DFT results

Mn₂CuCd in No. 216 | PET-OMat-S (machine-learned potential) | lowest zone-center optical phonon frequency (negative if imaginary): 138.0 1/cm
SrAgAs in No. 187 | r2SCAN meta-GGA | mean density of states in a window of roughly ±0.2 eV centred on EF: 0.117 states/eV per atom | isotropic shear modulus μ (Hill approximation): 30.26 GPa | Hill-averaged Young's modulus: 76.68 GPa | elastic modulus C11: 124.8 GPa | elastic modulus C12: 52.56 GPa | elastic modulus C13: 17.51 GPa
Zr3Ni3Al2Ga in Amm2 | MACE-MPA-0 (machine-learned potential) | bulk modulus B0: 135 GPa
Y₃TaSe₇ in No. 63 | r2SCAN meta-GGA | formation energy: -1.63 eV/atom
VMo4Sn in Cmmm | TASK | mean density of states in a window of roughly ±0.2 eV centred on EF: 0.880 states/eV per atom
V₆Ni₃Pt in No. 38, P = 8 GPa | r2SCAN meta-GGA | mean density of states in a window of roughly ±0.2 eV centred on EF: 0.893 states/eV per atom
Zr₄SnS₁₀ in No. 12 | PET-OMat-S (machine-learned potential) (remark: doubtful: it includes the strain energy of another functional's geometry) | formation energy: -1.29 eV/atom
La₂CuO₄ in No. 64, uniaxial strain ε = -1.5% along [010] | r2SCAN meta-GGA | volume: 13.6 A^3/atom; vs measured: unstrained La2CuO4 (Cmce): volume 13.58 Å³/atom (diffraction)
TiNiCo₂ in No. 123 | GGA-PBEsol | length of lattice vector a: 3.548 Å | c-axis lattice parameter: 3.539 Å | mass density: 8.364 g/cm^3 | average nearest-neighbour interatomic distance: 2.506 Å
In₂ZrCl₆ in No. 148, in the In₂ZrBr₆ lattice | HSE06 hybrid DFT | computed lowest direct band-gap energy E_dir: 3.833 eV
Fe₂CoMn₃ in No. 10 | v2-sregTM | magnetization M: 0.00 μB per atom
CaV2O6 in P-31m | CHGNet 0.3.0 (machine-learned potential) | bulk modulus B0: 79 GPa; vs measured: CaV2O6 (C2/m): bulk modulus 49.1 GPa (powder, high-pressure synchrotron X-ray diffraction)
Ta₃Sn in No. 223, biaxial ε∥ = -2%, (110) plane | GGA-PBEsol | volume: 18.0 A^3/atom; vs measured: unstrained Ta3Sn (Pm-3n): volume 18.36 Å³/atom (diffraction)
Co5Ni3 in I-4m2 | EAM (force field) | elastic modulus C44: 109.6 GPa | Poisson's ratio (Hill): 0.326 | isotropic aggregate VP: 5.553 km/s | polycrystalline shear wave velocity: 2.820 km/s | Debye temperature from elastic wave velocities: 422.3 K
Sc₅PtAu₄ in No. 123 | r2SCAN meta-GGA | length of lattice vector a: 3.367 Å | c-axis lattice parameter: 16.84 Å | mass density: 10.50 g/cm^3 | average nearest-neighbour interatomic distance: 2.906 Å
BaMn2NP in Cmcm, at 7.5 GPa | mBEEF (remark: not the ground state) | mean density of states in a window of roughly ±0.2 eV centred on EF: 0.581 states/eV per atom | spin polarisation of the electronic states near the Fermi level: 5.47 %